Simulation summary

We ran DFT-PBE on substitutional chlorine on the sulfur site (Cl(S)) in hexagonal WS2 (P63/mmc, No. 194) (1 out of 16) and found that its calculated widest gap in the density of states around EF is 0.616 eV and its calculated E_LUMO − E_HOMO is 0.000 eV. Measurements on undoped WS2 (layer-type, P63/mmc) find a band gap of 1.35 eV.

When a neutral Sc vacancy (site 4 of 4) in YSc4In2N7 (Cm) (28-atom cell) is calculated with SCAN (remark: doubtful: the moment doesn't fit the electron count, so bands are partly filled on this k-mesh), the calculated widest gap in the density of states around EF is 1.429 eV and the calculated E_LUMO − E_HOMO is 0.000 eV.

When trigonal Pd3P2S8 (P-3m1, No. 164) is calculated with HSE06@PBE, the calculated widest gap in the density of states around EF is 2.594 eV and the calculated E_LUMO − E_HOMO is 2.594 eV. In the lab, it shows a band gap of 2.12 eV.

We ran DFT-PBEsol on rhombohedral Na2Li2TeSe (R3m, No. 160) and found that its calculated widest gap in the density of states around EF is 2.079 eV and its calculated E_LUMO − E_HOMO is 2.079 eV.

We ran r2SCAN0 on a neutral O vacancy in KO3Br (R3m) (45-atom cell) and found that its calculated widest gap in the density of states around EF is 5.120 eV and its calculated E_LUMO − E_HOMO is 5.120 eV.

When a neutral tin-site vacancy (V(Sn)) in tetragonal BaSnF4 (P4/nmm, No. 129) (24-atom supercell) is calculated with HSE06@PBE, the calculated widest gap in the density of states around EF is 4.706 eV and the calculated E_LUMO − E_HOMO is 4.706 eV.

When Ca substituting for K in α-KHF2 (I4/mcm) (1 in 8) is calculated with BLYP, the calculated widest gap in the density of states around EF is 6.934 eV and the calculated E_LUMO − E_HOMO is 0.000 eV.

When a neutral phosphorus-site vacancy (V(P)) (site 2 of 3) in orthorhombic Al6P5As (Pmm2, No. 25) (24-atom supercell) is calculated with DFT-HSE06, the calculated widest gap in the density of states around EF is 1.030 eV and the calculated E_LUMO − E_HOMO is 0.000 eV.

When a neutral indium-site vacancy (V(In)) in rhombohedral ScZnInO4 (R3m, No. 160) (28-atom supercell) is calculated with DFT-HSE06, the calculated widest gap in the density of states around EF is 1.793 eV, the calculated E_LUMO − E_HOMO is 0.343 eV, the total magnetic moment per cell is 3 μ_B and the maximum local spin moment is 0.561 μ_B.

When neutral tellurium on the selenium site (Te(Se)) (site 3 of 4) in trigonal WSeTe (P3m1, No. 156) (36-atom supercell) is calculated with HSE06@PBE, the calculated widest gap in the density of states around EF is 0.992 eV and the calculated E_LUMO − E_HOMO is 0.992 eV.

When monoclinic GaAl2AsSb2 (Cm, No. 8) is calculated with DFT-PBEsol, the calculated widest gap in the density of states around EF is 0.509 eV and the calculated E_LUMO − E_HOMO is 0.509 eV.

When tetragonal ReNCl4 (I4, No. 79) is calculated with DFT (LDA), the calculated widest gap in the density of states around EF is 1.133 eV and the calculated E_LUMO − E_HOMO is 0.814 eV.

When a neutral arsenic-site vacancy (V(As)) (site 4 of 5) in monoclinic In2Al3As5 (Cm, No. 8) (30-atom supercell) is calculated with DFT-PBEsol, the calculated widest gap in the density of states around EF is 0.407 eV and the calculated E_LUMO − E_HOMO is 0.000 eV.

We ran DFT (LDA) on wurtzite SiGe (P63mc, No. 186) and found that its calculated widest gap in the density of states around EF is 0.324 eV and its calculated E_LUMO − E_HOMO is 0.324 eV. Experimentally, Si0.5Ge0.5 (alloy, amorphous) has an optical gap of 1.43 eV (film, hydrogenated a-Si,Ge:H, about 50 at.% Ge, magnetron sputtered, Tauc plot).

We ran PBEsol0 on a neutral silicon-site vacancy (V(Si)) (site 3 of 3) in rhombohedral SnSi5C6 (R3, No. 146) (24-atom supercell) (remark: doubtful: the moment doesn't fit the electron count, so bands are partly filled on this k-mesh) and found that its calculated widest gap in the density of states around EF is 1.609 eV, its calculated E_LUMO − E_HOMO is 0.000 eV, its total magnetic moment per cell is 1.496 μ_B and its maximum local spin moment is 0.372 μ_B.

When trigonal In5AlP4As2 (P3m1, No. 156) is calculated with HSE06@PBE, the calculated widest gap in the density of states around EF is 1.114 eV and the calculated E_LUMO − E_HOMO is 1.114 eV.

We ran HSE06@PBE on monoclinic Bi2ZrWO8 (C2, No. 5) and found that its calculated widest gap in the density of states around EF is 3.405 eV and its calculated E_LUMO − E_HOMO is 3.405 eV.

When a neutral C interstitial in smithsonite (ZnCO3) (R-3c) (40-atom cell) is calculated with LAK, the calculated widest gap in the density of states around EF is 2.491 eV and the calculated E_LUMO − E_HOMO is 2.491 eV.

We ran BLYP on a neutral oxygen-site vacancy (V(O)) (5-fold site) in orthorhombic KNbO3 (Amm2, No. 38) (30-atom supercell) and found that its calculated widest gap in the density of states around EF is 1.713 eV and its calculated E_LUMO − E_HOMO is 0.000 eV.

We ran DFT-PBE on substitutional indium on the cadmium site (In(Cd)) (site 2 of 2) in orthorhombic MgCd3S4 (Amm2, No. 38) (doped with 8.33% indium) and found that its calculated widest gap in the density of states around EF is 1.305 eV and its calculated E_LUMO − E_HOMO is 0.000 eV.

When substitutional tantalum on the tungsten site (Ta(W)) (next to 6 Se) in trigonal W2Se3Te (P3m1, No. 156) (1 out of 8) is calculated with DFT (LDA), the calculated widest gap in the density of states around EF is 0.550 eV and the calculated E_LUMO − E_HOMO is 0.000 eV.

When trigonal Ga2AlN3 (P3m1, No. 156) is calculated with DFT (LDA), the calculated widest gap in the density of states around EF is 2.510 eV and the calculated E_LUMO − E_HOMO is 2.510 eV. In experiments on Ga2AlN3 (alloy, P63mc), the band gap is 4.09 eV (film, photoluminescence peak).

When Hf3ZrO8 (Amm2) is calculated with mBJ, the calculated widest gap in the density of states around EF is 5.514 eV and the calculated E_LUMO − E_HOMO is 5.514 eV.

We ran HSE06@PBE on Ga3Se2S (Cm) and found that its calculated widest gap in the density of states around EF is 1.742 eV and its calculated E_LUMO − E_HOMO is 1.742 eV.

When substitutional selenium on the nitrogen site (Se(N)) (next to 3 In and 1 Sc) in trigonal InGaSc2N4 (P3m1, No. 156) (1 out of 16) is calculated with AM05, the calculated widest gap in the density of states around EF is 1.026 eV and the calculated E_LUMO − E_HOMO is 0.000 eV.

We ran RPBE on substitutional carbon on the nitrogen site (C(N)) (site 2 of 2) in β-Si3N4 (P63/m, No. 176) (doped with 12.5% carbon) and found that its calculated widest gap in the density of states around EF is 2.771 eV and its calculated E_LUMO − E_HOMO is 0.290 eV. When undoped Si3N4 (amorphous) is measured, the band gap is 5.0 eV (approximate value).

We ran HSE06@PBE on trigonal Cd2HgZnS4 (P3m1, No. 156) and found that its calculated widest gap in the density of states around EF is 1.626 eV and its calculated E_LUMO − E_HOMO is 1.626 eV.

When a neutral hydrogen interstitial (H(i)) in trigonal GaAlAs2 (P3m1, No. 156) (36-atom supercell) is calculated with DFT-PBE (remark: doubtful), the calculated widest gap in the density of states around EF is 0.669 eV.

When Hg6SSe2Te3 (P3m1) is calculated with PBE0, the calculated widest gap in the density of states around EF is 0.564 eV and the calculated E_LUMO − E_HOMO is 0.564 eV.

We ran DFT-PBE on substitutional cobalt on the platinum site (Co(Pt)) in cubic ZrPtGe (F-43m, No. 216) (1 out of 8) and found that its calculated widest gap in the density of states around EF is 1.138 eV and its calculated E_LUMO − E_HOMO is 0.000 eV.

We ran DFT-PBE on substitutional tantalum on the tellurium site (Ta(Te)) in rhombohedral Ni3TeO6 (R3, No. 146) (1 out of 4) (remark: doubtful: the moment doesn't fit the electron count, so bands are partly filled on this k-mesh) and found that its calculated widest gap in the density of states around EF is 0.429 eV and its calculated E_LUMO − E_HOMO is 0.000 eV. In the lab, undoped Ni3TeO6 (R3) shows a band gap of 2.6 eV (single crystal, optical transmittance).

When half-Heusler ZrPtSn is calculated with DFT-PBE, the calculated widest gap in the density of states around EF is 0.971 eV and the calculated E_LUMO − E_HOMO is 0.971 eV.